crystal, symmetry, system, theory, remark, calculated energy band gap [eV], experiment
C14H16Ag2N6O8, P-1, -, rVV10, -, 2.72, -
C18H12N2O2, C2, at p = 6 GPa, OFR2, -, 2.64, -
VWSi2C4, P3m1, in the unit cell of NbWSi2C4, HSE, -, 0.00, -
beta-Bi2O3, -, "(001) biaxial strain, ε = +1%", HSE, -, 2.66, "Bi2O3 (P-421c): optical gap 2.27 eV (from a Tauc plot for an indirect gap, at an unstated temperature, by diffuse reflectance, on a powder)"
C6Cl2N2S4, P2_1/c, "(001) biaxial strain, ε = -1.2%", DD-PBE0, -, 1.95, -
VNi, P4/mmm, under uniaxial strain of +0.5% in the [001] direction, r²SCAN, -, 0.00, -
TiWIrCu, Pm, on the lattice of TiWNiCu, HSE, -, 0.00, -
LiAgAlInS4, I-4, -, GW (G0W0 from HSE06), -, 3.57, -
FeCo3, P-6m2, -, WC, -, 0.00, -
zinc-blende CdS, F-43m, "+3% uniaxial strain along [110], other dimensions held", HSE, -, 1.97, "unstrained CdS (sphalerite, F-43m): band gap 2.4 eV"
BeMg3S2Se2, R3m, -, GGA-PBEsol, -, 2.40, -
C12H14N4O6Zn, P-1, at p = 0.5 GPa, DSH, -, 6.07, -
Fe2TeSeS2, Pm, "+3% biaxial strain in (100), no Poisson relaxation", HLE17, doubtful: the gap is so narrow that the bands may be crossed or inverted, 0.10, -
BaCaMo2O8, I-4, -, r²SCAN50, -, 8.38, -
Cu4AlGa3O8, P1, -, TASK, -, 0.76, -
Co4RhNiAl6, Imm2, under uniaxial strain of -1% in the [001] direction, HSE, -, 0.00, -